Calculated properties

With DFT-PBEsol, we obtain for Cd5 Hg1 S5 Se1 (Pm) a calculated bandgap of 0.30 eV.

Calculations on the (001) surface of Al-Sn compound AlSn4 (Ccce) (film 6.6 angstroms in thickness) with EV93 yield a calculated bandgap of 0.00 eV.

Calculations on the (010) surface of Fe-Pd-Ni compound Fe6PdNi5 (Cmmm) (film 10.6 angstroms in thickness) with HSE12s yield a calculated bandgap of 0.00 eV.

With HSEsol+SOC, we obtain for WPt3 (Pmmn) a calculated bandgap of 0.00 eV.

With HISS+SOC, we obtain for Br2 H1 K1 (I4/mcm) a calculated bandgap of 5.84 eV.

Calculations on magnesium zinc oxide (MgZn2O3) (C2221) with DFT-HSE06 yield a calculated bandgap of 3.25 eV. As measured, MgZn2O3 (alloy, P63mc) has a band gap of 3.99 eV (film, optical transmission).

With MS-PBEl, we obtain for the (001) surface of NbSn (Cmcm) (4.4 Å film) a calculated bandgap of 0.00 eV.

With DFT-HSE06, we obtain for a (110)-oriented slab of Ta-Rh-Al compound TaRh2Al (with a thickness of about 10 Å) a calculated bandgap of 0.00 eV.

Calculations on Ge4 Si1 Sn1 (Cm) with DFT-HSE06 yield a calculated bandgap of 0.70 eV.

Calculations on LaHCl2 (R3m) with r2SCAN+D3(BJ)-ATM+SOC yield a calculated bandgap of 4.65 eV.

Calculations on the (110) surface of Mg-Y-Au-Cu compound MgYAuCu (F-43m) (film 9.5 angstroms in thickness) with DFT-PBEsol yield a calculated bandgap of 0.00 eV.

Calculations on the La-Pd-In compound LaPdIn2 (Cmcm) with r2SCAN+D3(BJ)+SOC yield a calculated bandgap of 0.00 eV.

With vdW-DF-cx, we obtain for the (10-10) surface of Zr3Co2PdAl3 (P-62m) (12.0 Å film) a calculated bandgap of 0.00 eV.

With HSEsol, we obtain for the (110) surface of Li-Mo-Os-Al compound LiMoOsAl (F-43m) (film 10.6 angstroms in thickness) a calculated bandgap of 0.00 eV.

With DFT-HSE06, we obtain for the (11-20) surface of magnesium copper arsenide (MgCuAs) (P3m1) (film 8.2 angstroms in thickness) a calculated bandgap of 0.58 eV.

With DFT-HSE06, we obtain for KRhS2 (C2/m) a calculated bandgap of 2.28 eV.